Calculations on ordered InTe₀.₅Se₀.₅ (Fmmm) with evGW0@r²SCAN yield a calculated band gap of 0.62 eV. With hybrid DFT (HSE06), we obtain for Hf₂TaSnS₈ (P3m1) a calculated band gap of 0.00 eV. Calculations on HfPtO4 (Cmmm) (started as Cmmm) with rev-vdW-DF2 yield a calculated band gap of 0.53 eV. With hybrid DFT (HSE06), we obtain for V₆C₃P (R3) a calculated band gap of 0.00 eV. With PBEsol+DMFT, we obtain for MnIrCoAl (P4/nmm) a calculated band gap of 0.00 eV. With hybrid DFT (HSE06), we obtain for Gd₂CN₂O₂ (P-3m1) (on the lattice of Nd2CN2O2) a calculated band gap of 4.90 eV. With HISS+SOC, we obtain for Ca₂Ni₄AgSb₃ (P-4m2) a calculated band gap of 0.00 eV. With HSE12s, we obtain for Ti₂Nb₄Ni₉ (C2/m) a calculated band gap of 0.00 eV. Calculations on Ca5Bi2O2 (P4/mmm) (+3.6% biaxial strain in the (001) plane) with GW (G₀W₀@HSE06) yield a calculated band gap of 2.29 eV. With GW (G₀W₀@PBE), we obtain for Cu₂GaAlO₄ (P-3m1) (+1.6% biaxial strain in the (0001) plane) a calculated band gap of 2.49 eV. Measurements on unstrained CuAl0.5Ga0.5O2 (alloy, R-3m) find a band gap of 2.84 eV (optical absorption). Calculations on FeSi-type RuGe (-0.75% uniaxial strain along [001]) with r²SCAN0 (remark: doubtful) yield a calculated band gap of 1.36 eV. In the lab, unstrained RuGe (B20 cubic, P213) shows a band gap of 0.15 eV (ceramic, electrical resistivity). Calculations on B-Ta₂O₅ (+1.5% biaxial strain in the (001) plane, other dimensions held) with hybrid DFT (HSE06) yield a calculated band gap of 4.50 eV. In experiments on unstrained Ta2O5 (Amm2), the band gap is 4.0 eV (powder, diffuse reflectance).